Simulation summary

Within DFT (r2SCAN), Cu17Te3S10 (C2, monoclinic) is found to have an energy of formation of -0.21 eV/atom.
Within PBE0, Li15MnO7N (Pm, monoclinic) is found to have a largest atomic moment of 3.83 μB, a magnetisation of 0.00 T and a lead of parallel spins over the best other order of -6 meV per magnetic atom.
Within r2SCAN+rVV10, K3Sc3Te2Se4 (P-3m1, trigonal) is found to have a bulk modulus of 42 GPa.
1T-titanium disulfide was studied in r2SCAN+D4, where its bulk modulus equals 39 GPa. Experimentally, it has a bulk modulus of 45.9 GPa.
CoNi7 (Fm-3m, cubic) was studied in DFT (r2SCAN), where its shear modulus equals 109 GPa and its Young's modulus equals 280 GPa.
Within r2SCAN+rVV10, a (0001) slab of ZnGa3Ge2As3Te (P-3m1, trigonal) is found to have a work function of 6.05 eV.
Within DFT (r2SCAN), LuIr3Sn2 (Imma, orthorhombic) is found to have an energy of formation of -0.32 eV/atom.
Ni5Ta3O12 (R-3, rhombohedral) was studied in DFT (r2SCAN), where its bulk modulus equals 176 GPa.
Within hybrid DFT (HSE06), ordered CdTe0.5Se0.5 (P-4m2, tetragonal) is found to have a net moment of 0.00 μB/atom.
Co2TaAsO6 (R-3, rhombohedral) was studied in r2SCAN+U+rVV10, where its energy of formation equals -1.95 eV/atom.
Within r2SCAN+rVV10, LuAg6ScSb4S12 (R3) is found to have a density of 4.75 g/cm³, an energy above competing phases of 70 meV/atom and a cohesive energy of 3.76 eV/atom.
Li4Ca3AlPN6 (P2/m, monoclinic) was studied in DFT (r2SCAN), where its density equals 2.80 g/cm³, its energy above competing phases equals 53 meV/atom and its cohesive energy equals 4.26 eV/atom.
Within r2SCAN+rVV10, Cd2SiO4 (Fd-3m) is found to have a density of 6.46 g/cm³, an energy above competing phases of 109 meV/atom and a cohesive energy of 4.71 eV/atom.
Fe4AlSb2 (I4/mcm, tetragonal) was studied in DFT (r2SCAN), where its density equals 7.46 g/cm³, its energy above competing phases equals 272 meV/atom, its cohesive energy equals 3.75 eV/atom and its states at Fermi level equals 0.69 per eV per atom.
Within DFT (r2SCAN), a (111) slab of NiPd3Cu2In2 (Fmmm, orthorhombic) (no spin) is found to have a surface energy of 1.26 J/m2.
Within DFT (r2SCAN), ScNbCo2Si2 (Pmn2_1, orthorhombic) is found to have a shear modulus of 99 GPa and a Young's modulus of 250 GPa.
Ge2Sb2O9 (C2/c, monoclinic) was studied in hybrid DFT (HSE06), where its calculated band gap equals 2.71 eV.
K2Hf4Zr2C3O6 (C2/m) (compare: mixture) was studied in RPBE, where its volume in RPBE equals 15.15 Å³ per atom and its formation energy in RPBE equals -2.007 eV per atom.
Within hybrid DFT (HSE06), fergusonite LaNbO4 (C2/c) is found to have a calculated least direct gap of 5.41 eV. In the lab, it shows a band gap of 4.35 eV (monoclinic fergusonite, powder, UV-vis diffuse reflectance).
Within DFT (r2SCAN), Cs2K2Mg3F10 (I4/mmm, tetragonal) is found to have a volume of 14.9 Å³/atom.
Within QSGW with the vertex, orthorhombic SiS2 (Ibam) is found to have a band gap by QSGW with the vertex of 5.01 eV and a least direct gap by QSGW with the vertex of 5.43 eV.
ordered MgSe0.2S0.8 (R3m, rhombohedral) was studied in HSE06+D3, where its calculated band gap equals 3.52 eV.
A (010) slab of barium tantalum oxynitride (BaTaO2N) (Cmcm, orthorhombic) was studied in r2SCAN+rVV10, where its semilocal ionisation energy equals 2.79 eV and its semilocal electron affinity equals 1.50 eV.
Within DFT (PBEsol), Na7O2(PO4) (Cc) is found to have an energy of formation of -1.76 eV/atom.
Within hybrid DFT (HSE06), kesterite-type CZTSe is found to have a calculated band gap of 0.78 eV. Measurements on it find a band gap of 1.0 eV (tetragonal).
Within hybrid DFT (HSE06), RbSbF6 (R-3) is found to have a calculated band gap of 7.75 eV.
RbSmS2 (R-3m, rhombohedral) was studied in DFT (r2SCAN), where its density equals 4.34 g/cm³ and its energy above competing phases equals -183 meV/atom.
Within hybrid DFT (HSE06), Hf3NiPt2AlSnSb (Imm2, orthorhombic) is found to have a calculated band gap of 0.81 eV.
Within r2SCAN+rVV10, Th2ScBi2Se (P-3m1, trigonal) is found to have a shear modulus of 32 GPa and a Young's modulus of 85 GPa.
CaTi2O5 (P2_1, monoclinic) was studied in hybrid DFT (HSE06), where its volume equals 11.2 Å³/atom.
Within DFT (r2SCAN), a (110) slab of In4Ga2O9 (Cmcm, orthorhombic) is found to have a surface energy of 1.34 J/m2.
Within r2SCAN+rVV10, a (10-17) slab of Li2CaMg2ON2 (R-3m, rhombohedral) is found to have a surface energy of 1.25 J/m2.